Simulation summary

HSE run on BaInVF6 (P3m1), neutral Ba interstitial, 27-atom cell finished: calculated max. energy gap near EF = 2.167 eV, calculated energy gap between occupied and unoccupied states = 0.176 eV, net spin magnetisation per cell = 8 Bohr magnetons, highest spin moment of any atom = 2.265 Bohr magnetons
r²SCAN run on NbWMo2Se8 (Cm, No. 8), neutral Se vacancy (site 4 of 8), pure-element reservoirs, 24-atom supercell (remark: doubtful: it includes the strain energy of another functional's geometry) finished: ΔEf = 3.2 eV
SevenNet-l3i5 (machine-learned potential) run on Zr2NbSi2 (P4/mbm, No. 127) finished: mean atomic volume = 18 Å3/atom
WC run on α-SrCN2 (Pnma, No. 62), Ge dopant on a N site (site 1 of 2), 1/16 substitution finished: net spin magnetisation per cell = 1 Bohr magnetons, highest spin moment of any atom = 0.525 Bohr magnetons
r²SCAN run on Hf2Au3 (P4/nmm, No. 129), (1 0 0) surface plane, 7.0 Å thick film finished: near-Fermi-level density of states (DOS, window half-width ≈ 0.2 eV) = 0.547 states/eV per atom
LDA run on Hf4Zr2VSb2 (Amm2) (remark: doubtful: it includes the strain energy of another functional's geometry) finished: alloy formation enthalpy from the P-62m parent compounds Zr6VSb2 and Hf6VSb2 = 22.54 meV/atom
r²SCAN run on CdHg3ZnTe5 (Imm2, No. 44), (1 0 0) surface plane, 4.5 Å thick film finished: EA = 3.6 eV
r²SCAN run on NaSe (P63/mmc, No. 194), Cl dopant on a Se site, 1/16 substitution finished: lattice parameter along the a axis = 4.618 Å, c = 10.94 Å, d_avg (doped site to nearest atom) = 2.904 Å, per-atom volume change ΔV/V0 = -0.012 %
PBEsol+DMFT run on VPd (Pnma, No. 62), (1 0 0) surface plane, 4.6 Å thick film finished: largest persistent d-electron local moment in the paramagnet = 0.328 Bohr magnetons, maximum instantaneous local moment of a d shell = 1.896 Bohr magnetons, quasiparticle mass renormalization = 1.277
GGA-PBEsol run on W2Si (Fddd, No. 70), (0 1 0) surface plane, 4.2 Å thick film finished: near-Fermi-level density of states (DOS, window half-width ≈ 0.2 eV) = 0.715 states/eV per atom
LDA run on HgGa2Se2 (C2/m, No. 12), (0 1 0) surface plane, 3.7 Å thick film finished: calculated lowest direct bandgap = 1.432 eV
HSE run on LuFe4Ge2, (100) film, around 10 angstroms thick, outermost germanium swapped out for tin finished: magnetization M = 1.5 μB/atom
OFR2 run on IrNi3CuAl5 (P4mm, No. 99), neutral Al antisite on the Ni site (next to 8 Al), pure-element reservoirs, 40-atom supercell (remark: doubtful: it includes the strain energy of another functional's geometry) finished: ΔEf = 1.6 eV
HSE03 run on WSn3S5Se3 (Cm, No. 8), As dopant on a S site (site 1 of 3), 1/10 substitution finished: near-Fermi-level density of states (DOS, window half-width ≈ 0.4 eV) = 0.213 states/eV per atom
HISS run on In3Al2P4As (Imm2), (010) surface, 8.1 Å film finished: EA = 3.9 eV
r²SCAN run on β-PbO (Pbcm, No. 57), Ir dopant on a Pb site, 1/16 substitution (remark: doubtful: it includes the strain energy of another functional's geometry) finished: substitution energy = 3.7 eV
optB88-vdW run on HfO2 (P42/nmc, No. 137), (1 0 0) surface plane, 7.1 Å thick film (remark: doubtful: the cells may differ in a second way, such as a distortion that only some of them made, so their differences needn't come from the stated change) finished: calculated lowest direct bandgap = 3.962 eV; vs expt.: bulk HfO2 (phase not stated): smallest direct gap 5.9 eV
PBEsol+D3(BJ) run on Sr2SnO4 (P42/ncm, No. 138), Br dopant on an O site (site 3 of 3), 1/16 substitution finished: calculated max. energy gap near EF = 1.749 eV, calculated energy gap between occupied and unoccupied states = 0.000 eV; vs expt.: undoped Sr2SnO4 (Cmce): optical gap 4.6 eV (roughly, at an unstated temperature, by optical absorption)
r²SCAN run on La7Zr (Fm-3m), Ca substituting for La (next to 12 La), 1 in 28 (remark: doubtful) finished: substitution energy = 0.4 eV
PBEsol+D3(BJ) run on BaSiTe3 (P-1, No. 2), (0 1 0) surface plane, 7.7 Å thick film (remark: doubtful: it includes the strain energy of another functional's geometry) finished: γ_surf = 0.4 J m-2
HSE run on SrPtIn4 (Cmcm, No. 63), (1 1 0) surface plane, 13.2 Å thick film (remark: doubtful: it includes the strain energy of another functional's geometry) finished: γ_surf = 0.8 J m-2
r²SCAN run on Ba4MgIn (P4/mmm, No. 123) finished: mean atomic volume = 49 Å3/atom
GGA-PBEsol run on Ba4SbBr5 (C2/m, No. 12) finished: minimum optical phonon frequency ω_min at the Γ point (imaginary modes negative) = 19.20 cm-1
PET-OMat-S (machine-learned potential) run on MnAl6 (Cmcm), Ni substituting for Al (site 1 of 3), 1 in 24 finished: substitution energy = -0.5 eV
r²SCAN run on SrSnF6 (R-3, No. 148), In dopant on a Sn site, 1/4 substitution finished: substitution energy = 4.2 eV
r²SCAN run on ordered LaGa0.5Al2.5 (Amm2, No. 38), (0 1 0) surface plane, 6.6 Å thick film finished: vacuum work function = 3.4 eV
TM run on Pt12Pd3Ga (P4/mmm, No. 123), neutral Pd antisite on the Pt site (site 3 of 5), pure-element reservoirs, 32-atom supercell (remark: doubtful: it includes the strain energy of another functional's geometry) finished: ΔEf = 0.0 eV
HSE run on Nb15In (Pm-3m), neutral Nb vacancy (site 4 of 4), 32-atom cell finished: near-Fermi-level density of states (DOS, window half-width ≈ 0.4 eV) = 0.880 states/eV per atom
PET-MAD-S 1.6 (machine-learned potential) run on AgCu (P4/nmm), (100) surface, 4.3 Å film finished: γ_surf = 1.4 J m-2
GGA-PBEsol run on CaAg2Ga (R-3m) finished: elastic tensor component C13 = 28.63 GPa, elastic tensor component C33 = 31.91 GPa, elastic tensor component C44 = 21.41 GPa, isotropic Poisson ratio (VRH) = 0.272, longitudinal sound speed in the polycrystalline material = 3.417 km s⁻¹, transverse sound velocity vt of the polycrystalline aggregate = 1.913 km s⁻¹
vdW-DF3-opt2 run on YCu4Al2 (I4/mmm, No. 139), (1 0 1) surface plane, 7.9 Å thick film finished: vacuum work function = 4.9 eV
r²SCAN run on PdSe2 (Pa-3), Pb substituting for Pd, 1 in 8 finished: lattice parameter along the a axis = 6.357 Å, average of the 6 shortest interatomic distances from the doping site = 2.979 Å, per-atom volume change ΔV/V0 = 5.906 %